Formula & Symmetry & Case & Theory & Volume [Å³/atom] & experiment \\
\hline
Pd2Ge & No. 129 & - & r²SCAN+SOC & 15.5 & - \\
MgAgCl3 & No. 148 & - & DFT (r2SCAN) & 22.3 & - \\
FrK3I4 & Cmmm & - & DFT (r2SCAN) & 49.2 & - \\
Sc2CF2 & No. 166 & under biaxial strain of +2.25% in the (0001) plane & HSE06+D3 & 13.7 & - \\
YCuSe2 & No. 156 & - & hybrid DFT (HSE06) & 23.4 & - \\
Cd4ZnSTe4 & R3m & -0.5% biaxial strain in the (11-20) plane & DFT (LDA) & 30.2 & - \\
LaCu2Ag3 & No. 191 & - & HSE03+SOC & 19.6 & - \\
Mg2PtSn & No. 194 & - & DFT (LDA) & 18.9 & - \\
NbAsS & Immm & -1.5% uniaxial strain along [001] & SevenNet-0 (machine-learned potential) & 17.7 & - \\
CuRhO2 & No. 12 & - & DFT (PBEsol) & 11.5 & CuRhO2 (R-3m): volume = 11.71 Å³/atom (diffraction) \\
Pb3Zn2SeSTe3 & No. 8 & - & DFT (r2SCAN) & 32.2 & - \\
CaMgSn2O6 & No. 146 & - & DFT (r2SCAN) & 12.2 & - \\
chalcopyrite ZnSnN2 & No. 122 & - & DFT (r2SCAN) & 13.5 & - \\
PdPtNi2 & No. 123 & - & DFT (PBEsol) & 12.7 & - \\
AlGaSSe2 & No. 160 & - & HSE06+D3 & 22.0 & - \\
BaV2As2O11 & No. 166 & - & DFT (r2SCAN) & 14.1 & - \\